Simulation summary

Cd5STe4 (space group Imm2) by DFT (PBEsol) -> atomic volume 32.1 Å³ per atom
HfNb$_3$O$_8$ (space group Pmmm) by PET-OMat-S (machine-learned potential) -> atomic volume 12.5 Å³ per atom
Ga3AlO6 (space group R3) by SevenNet-0 (machine-learned potential) -> atomic volume 9.7 Å³ per atom
TiWCN (space group P3m1) by DFT (PBE) -> atomic volume 10.3 Å³ per atom
Rb2KCrF6 (space group Fm-3m) by DFT (PBEsol) -> atomic volume 17.0 Å³ per atom; vs observed: volume 17.14 Å³/atom (diffraction)
ordered GeS$_{0.25}$Se$_{0.25}$Te$_{0.5}$ (space group Pm) by DFT (LDA) -> atomic volume 23.1 Å³ per atom
SrCa3Si8 (space group C222) by DFT (PBEsol) -> atomic volume 20.7 Å³ per atom
ordered Sn$_{0.5}$Si$_{2.5}$C (space group Cm) by DFT (r2SCAN) -> atomic volume 15.2 Å³ per atom
ordered In$_{0.8}$Al$_{0.2}$P$_{0.4}$As$_{0.6}$ (space group Cm) by DFT (LDA) -> atomic volume 25.3 Å³ per atom
NbSiC$_2$ (space group R3m) by PET-MAD-S 1.6 (machine-learned potential) -> atomic volume 12.2 Å³ per atom
Cu$_4$TiS$_4$ (space group I$\bar{4}$2m) by PET-MAD-S 1.6 (machine-learned potential) -> atomic volume 17.2 Å³ per atom
tetragonal PbTiO$_3$ (space group P4mm) by DFT (PBE) (remark: doubtful) -> atomic volume 14.1 Å³ per atom; vs observed: volume 12.62 Å³/atom (298 K, diffraction)